Crystal & Space group & System & Method & Remark & Result & observed \\
\hline
C15 Ir2Sr & - & - & WC & doubtful: it includes the strain energy of another functional's geometry & formation energy per atom -0.22 eV per atom & - \\
CdCuCl4 (cadmium copper chloride) & I-4, #82 & - & DFT-PBEsol & doubtful & orientationally averaged effective hole mass (harmonic average) 4.163 m_0 & - \\
SnGe7S2Se6 & Pm, #6 & (001)-plane biaxial strain: +1.6% & GLLB-SC & doubtful & electron band mass 0.29 m_0 & - \\
AlIn2As2Sb & P3m1, #156 & under 1 GPa pressure & PET-MAD-S 1.6 (machine-learned potential) & - & lowest zone-center optical phonon frequency (negative if imaginary) 34.74 1/cm & - \\
GaAlAs2 (gallium aluminum arsenide) & P3m1, #156 & (0001)-plane biaxial strain: +1% & AM05 & - & total energy per atom referenced to zero strain 2.080 meV atom⁻¹; average in-plane stress (σ_xx + σ_yy)/2 (tensile > 0) 1.538 GPa & - \\
NaMg4LaSb4 (sodium magnesium lanthanum antimonide) & P2/m, #10 & - & BLYP+D3 & - & atomic volume 28.8 A^3/atom & - \\
Zn3S2Te & P3m1, #156 & - & DFT (LDA) & - & single-crystal elastic constant C33 135.9 GPa; single-crystal elastic constant C44 26.63 GPa & - \\
beta′-AgZn & Pm-3m & - & DFT-PBE & - & atomic volume 16.1 A^3/atom & volume = 15.72 Å³/atom (diffraction) \\
Cs2RbMnO3 & P212121 & - & PBE+U & - & maximum site-projected spin moment 3.710 μ_B & - \\
Th2Ge (thorium germanide) & I4/mcm, #140 & - & DFT-PBEsol & - & electronic density of states near the Fermi level (within about 0.2 eV) 0.731 states/eV per atom & - \\
Mo3SSe3Te2 & - & two-dimensional crystal, biaxial strain ε_∥ = -0.5% & HSE06@PBE & - & calculated band gap E_g 1.95 eV & - \\
TaSiCSn & Pmm2 & -2.4% biaxial strain in the (001) plane, other dimensions held & DFT-PBEsol & - & mean distance to the closest neighbouring atom 2.111 angstrom; minimum first-shell coordination distance d_min of Sn 2.145 angstrom; distance from Sn to its farthest first-shell neighbor 2.145 angstrom & - \\
Sc5Al2N7 (scandium aluminum nitride) & C2/m, #12 & (001)-plane biaxial strain: -0.5% & DFT-PBEsol & - & a 10.15 angstrom; lattice constant b 3.064 angstrom; c-axis lattice parameter 9.356 angstrom; ρ 4.326 g cm⁻³; mean distance to the closest neighbouring atom 2.136 angstrom; minimum first-shell coordination distance d_min of N 2.098 angstrom & - \\
In3GaN4 (indium gallium nitride) & R3m, #160 & - & DFT-PBE & - & ρ 6.495 g cm⁻³; mean distance to the closest neighbouring atom 2.099 angstrom; a 3.485 angstrom; c-axis lattice parameter 34.28 angstrom; ⟨d_NN⟩ (N site, 4-fold coordination) 2.138 angstrom & - \\
VMnO3F & Cmcm, #63 & - & PBE+U & - & maximum site-projected spin moment 3.860 μ_B & - \\
In3Se2S & Cm, #8 & (100)-plane biaxial strain: +1% & PBE+D3(BJ) & - & electron band mass 0.09 m_0 & - \\
4H-Ag & P63/mmc & started as P63/mmc & DFT-PBEsol & - & electronic density of states near the Fermi level (within about 0.2 eV) 0.273 states/eV per atom; average v_F 13.53 10⁵ m/s & - \\
TiPbCSn & P3m1, #156 & under 2 GPa pressure & DFT (LDA) & - & electronic density of states near the Fermi level (within about 0.2 eV) 0.737 states/eV per atom; spin polarization around the Fermi energy 10.35 %; maximum site-projected spin moment 0.649 μ_B & - \\
intermetallic Ba3Sn2 & P4_32_12, #96 & - & HSE06@PBE & doubtful: the k-points may have missed a band edge, or a crossing of bands & calculated band gap E_g 0.87 eV & - \\
CaCO3 & Pnma, #62 & uniaxial strain ε = +2% along [001] & DFT-PBE & - & total energy per atom referenced to zero strain 0.556 meV atom⁻¹; uniaxial stress (tension positive) 0.834 GPa & - \\
W2MoO9 (tungsten molybdenum oxide) & P-3m1, #164 & uniaxial strain ε = +3% along [0001] & DFT-r2SCAN & - & total energy per atom referenced to zero strain 7.452 meV atom⁻¹; uniaxial stress (tension positive) 6.058 GPa & - \\
NiO (nickel oxide) & R-3m, #166 & uniaxial strain ε = -1.2% along [0001] & DFT (LDA) & - & maximum site-projected spin moment 1.162 μ_B & unstrained NiO (R-3m): ordered moment = 1.94 μB (for Ni, 2 K, neutron powder diffraction) \\
Pd3Li2SN8 & R-3m, #166 & - & MACE-MPA-0 (machine-learned potential) & - & Voigt–Reuss–Hill shear modulus 29.76 GPa; E_Hill 80.89 GPa; single-crystal elastic constant C11 133.0 GPa; single-crystal elastic constant C12 81.31 GPa; single-crystal elastic constant C13 62.43 GPa; single-crystal elastic constant C33 184.4 GPa & - \\
GaAl3As4 (gallium aluminum arsenide) & Amm2, #38 & - & HSE06@PBE & - & calculated smallest valence-to-conduction band gap at the same k-point 1.878 eV & Ga0.25Al0.75As (alloy, F-43m): smallest direct gap = 2.42 eV (300 K, Schottky barrier photoresponse) \\